At the MACE-MPA-0 (machine-learned potential) level, SrInGe (space group Pnma, orthorhombic) (+2% uniaxial strain along [100]) shows an average volume per atom of 28.1 Å³/atom. At the rev-vdW-DF2 level, AlC (space group P63/mmc, hexagonal) shows an electronic DOS in a window of about ±0.2 eV centered on the Fermi energy of 0.549 states/eV per atom and an average electron speed at the Fermi level of 5.079 10⁵ m/s. At the PBE+D3(BJ) level, LaOBiS2 (space group P4/nmm, tetragonal) (remark: doubtful) shows a hole effective mass m_h* harmonically averaged over directions of 1.597 m_e. According to MACE-MPA-0 (machine-learned potential), K2TaNbO6 (space group Fm-3m, cubic) has an average volume per atom of 13.2 Å³/atom. At the r2SCAN level, RuNi2Al (space group Fm-3m) shows an electronic DOS in a window of about ±0.2 eV centered on the Fermi energy of 0.903 states/eV per atom, an average electron speed at the Fermi level of 3.086 10⁵ m/s, an electron spin polarization in an energy window around E_F of -43.69 % and a maximum spin magnetic moment on a single atom of 1.345 Bohr magnetons. According to MACE-MPA-0 (machine-learned potential), Fe3Rh3AsP2 (space group Pm, monoclinic) (+2.25% uniaxial strain along [010]) has an average volume per atom of 13.1 Å³/atom. At the LDA level, TiCo2Al (space group P4/mmm, tetragonal) shows an electronic DOS in a window of about ±0.2 eV centered on the Fermi energy of 0.820 states/eV per atom, an average electron speed at the Fermi level of 2.603 10⁵ m/s and a maximum spin magnetic moment on a single atom of 0.032 Bohr magnetons. Measurements on TiCo2Al (Fm-3m) find an ordered moment of 0.35 μB (for Co). At the r2SCAN level, HfZr3O8 (space group P-4m2, tetragonal) (-0.8% biaxial strain in the (001) plane) (remark: doubtful) shows a hole effective mass m_h* harmonically averaged over directions of 1.259 m_e. At the MACE-MPA-0 (machine-learned potential) level, Ba2LaRuO6 (space group C2/m, monoclinic) (at 5 GPa) shows a H − H(R-3) of -0.110 meV per atom. According to GFN1-xTB (tight binding), Ge3Si7 (space group Imm2) (+3% biaxial strain in the (001) plane, other dimensions held) has a hole effective mass m_h* harmonically averaged over directions of 0.230 m_e, a ΔE vs. the undeformed cell of 20.20 meV per atom and a mean in-plane stress (negative in compression) of 4.293 GPa. At the rev-vdW-DF2 level, ZrPdTe4 (space group P-3m1) shows a ρ_0 × λ (∥ c) of 58.50 10⁻¹⁶ Ω m². At the PBE level, PtNiSi2 (space group Pmc21, orthorhombic) (-2.25% biaxial strain in the (001) plane) shows a distance from Si to its farthest first-shell neighbor of 2.756 Å and an out-of-plane strain normal to (001) of 2.188 %. According to GFN1-xTB (tight binding), tungsten(IV) sulfide (WS2) (space group P63/mmc, hexagonal) (-2.4% biaxial strain in the (0001) plane) (remark: without LO-TO splitting) has a highest Γ-point phonon frequency of 463 cm^-1. Measurements on unstrained WS2 (P63/mmc) find a highest zone-centre phonon of 438.3 cm⁻¹ (powder, 300 K, infrared reflectance). According to PBE+U, AgMnCrF6 (space group P321) has an E_form of -2.58 eV atom⁻¹. According to PBE, Cr2W3N5 (space group P-6m2, hexagonal) has an average volume per atom of 9.6 Å³/atom. At the PBEsol level, Ce2CdSnO6 (space group R3) shows an E_form of -2.37 eV atom⁻¹.